Computed values

ZrRh2Cu (P4/mmm)
functional: DFT-r2SCAN
formation energy per atom: -0.65 eV atom⁻¹

Na2HgSiS3Se (Cm)
functional: PBEsol+D3
formation energy per atom: -0.83 eV atom⁻¹

LaCoPoO<sub>6</sub> (#149), +1.5% biaxial strain in the (0001) plane
functional: DFT-PBEsol
average volume per atom: 13.7 Å3/atom

ZrSc<sub>3</sub>Ag<sub>4</sub>Ga<sub>4</sub> (#12)
functional: DFT-r2SCAN
average bond length from Sc to its 14 closest atoms: 3.062 Å
average bond length from Zr to its 14 closest atoms: 3.038 Å

WMoNi2 (Pm)
functional: DFT-PBEsol
density of electronic states g(E) within roughly 0.2 eV on either side of the Fermi level: 0.884 states/eV per atom
isotropic shear modulus μ (Hill approximation): 82.38 GPa
Young's modulus (Voigt–Reuss–Hill average): 224.7 GPa
direction-averaged Drude plasma frequency: 5.493 eV
directionally averaged resistivity–mean free path product: 7.402 10⁻¹⁶ Ω m²
Poisson's ratio (Voigt–Reuss–Hill average): 0.364

ordered ZnSe<sub>0.25</sub>S<sub>0.5</sub>Te<sub>0.25</sub> (#82), -2% biaxial strain in the (100) plane
functional: DFT-PBEsol
lowest zone-centre optic mode frequency (negative when imaginary): 68.61 cm-1
orientationally averaged electronic relative permittivity ε<sub>r</sub>,∞: 7.272
zero-frequency electronic refractive index (directional average): 2.697

Ca3Zn (P-6m2)
functional: BEEF-vdW
average volume per atom: 36.6 Å3/atom

tetragonal rutile SnO<sub>2</sub>, -0.75% biaxial strain in the (100) plane
functional: DFT-PBEsol
average volume per atom: 12.2 Å3/atom
measured: unstrained SnO2 (P42/mnm): volume = 11.91 Å³/atom (diffraction)

As2Sb2SeSTe4 (P2/m)
functional: rVV10
formation energy per atom: -0.12 eV atom⁻¹

ordered Mg<sub>0.4</sub>Cd<sub>0.4</sub>Zn<sub>0.2</sub>S (#8)
functional: DFT-r2SCAN
formation energy per atom: -1.19 eV atom⁻¹

Al<sub>2</sub>GaAs<sub>3</sub> (#146)
functional: optB88-vdW
conduction-band effective mass: 0.08 m₀

Ca<sub>2</sub>RhPt<sub>3</sub> (#166), +2.25% shear strain between [1-100] and [0001]
functional: rev-vdW-DF2
calculated band gap: 0.00 eV

MnP-type PtGe (#62)
functional: HSE12s
average volume per atom: 16.2 Å3/atom
measured: volume = 16.14 Å³/atom (diffraction)

ordered In<sub>0.6</sub>Al<sub>0.4</sub>P<sub>0.6</sub>As<sub>0.4</sub> (#160), at 3 GPa
functional: DFT-HSE06
calculated smallest direct gap: 1.662 eV

La<sub>2</sub>Fe<sub>2</sub>Si<sub>2</sub>C (#12)
functional: PET-OMat-S (machine-learned potential)
frequency of the highest optical mode at Γ in the computed cell: 801.9 cm-1

GeSi7 (Cm), -0.8% biaxial strain in the (001) plane
functional: GFN1-xTB (tight binding)
average volume per atom: 22.1 Å3/atom

antiperovskite Sc<sub>3</sub>InN
functional: DFT-r2SCAN
density of electronic states g(E) within roughly 0.2 eV on either side of the Fermi level: 0.475 states/eV per atom

TaNb3Pt (Cm)
functional: DFT (LDA)
remark: doubtful: it includes the strain energy of another functional's geometry
mixing energy relative to Ta<sub>4</sub>Pt and Nb<sub>4</sub>Pt in the I4/m structure: -1.839 meV per atom

RhPdCuAl (F-43m), +1% biaxial strain in the (111) plane
functional: PET-OMAD-S (machine-learned potential)
lowest zone-centre optic mode frequency (negative when imaginary): 163.4 cm-1

BiScF<sub>6</sub> (#148)
functional: DFT-PBEsol
remark: without LO-TO splitting
maximum zone-center phonon frequency (no LO-TO splitting): 584 cm-1

Pb4CdTeSe4 (I4/m)
functional: DFT-PBEsol
lowest zone-centre optic mode frequency (negative when imaginary): 35.83 cm-1

Bi<sub>2</sub>GeO<sub>5</sub> (#36), +1.5% biaxial strain in the (100) plane
functional: DFT-r2SCAN
static dielectric constant: 31.6

ordered InP<sub>0.4</sub>As<sub>0.4</sub>Sb<sub>0.2</sub> (#160)
functional: DFT-r2SCAN
average volume per atom: 28.7 Å3/atom

MgVO<sub>2</sub> (#12), -1% uniaxial strain along [100]
functional: DFT-PBEsol
average volume per atom: 9.2 Å3/atom

BaAuGe3 (I4mm)
functional: DFT-r2SCAN
average volume per atom: 22.7 Å3/atom

Pt<sub>2</sub>Ag<sub>3</sub> (#71)
functional: DFT-PBEsol
remark: without LO-TO splitting
maximum zone-center phonon frequency (no LO-TO splitting): 181 cm-1

tetradymite-type Bi<sub>2</sub>Te<sub>2</sub>Se, +1.5% uniaxial strain along [1-100]
functional: optB86b-vdW
energy difference ΔE with respect to the unstrained lattice: 1.148 meV per atom
uniaxial normal stress (compression negative): 0.760 GPa

SnS<sub>2</sub> (#227)
functional: DFT-r2SCAN
ρ: 4.274 g cm⁻³
average nearest-neighbor distance: 2.578 Å
a-axis length: 10.44 Å
mean distance between the tin site and the 6 closest atoms: 2.578 Å
measured: SnS2 (hexagonal, P-3m1): density = 4.51 g/cm³

ordered CdS<sub>0.5</sub>Se<sub>0.25</sub>Te<sub>0.25</sub> (#99)
functional: v2-sregTM
density of electronic states g(E) within roughly 0.2 eV on either side of the Fermi level: 0.094 states/eV per atom

BaYPt2 (P4/mmm)
functional: r2SCAN+SOC
density of electronic states g(E) within roughly 0.2 eV on either side of the Fermi level: 0.452 states/eV per atom
average electron speed at the Fermi level: 5.708 10⁵ m/s

Ta<sub>2</sub>NbMoC<sub>3</sub> (#160)
functional: r2SCAN+D3(BJ)+SOC
calculated band gap: 0.00 eV

Co<sub>2</sub>PdPt<sub>5</sub> (#139), +2.4% uniaxial strain along [001]
functional: r2SCAN+rVV10
density of electronic states g(E) within roughly 0.2 eV on either side of the Fermi level: 0.776 states/eV per atom
spin polarisation near the Fermi level: -20.96 %
largest atomic spin magnetic moment: 2.272 Bohr magnetons
uniaxial normal stress (compression negative): 4.854 GPa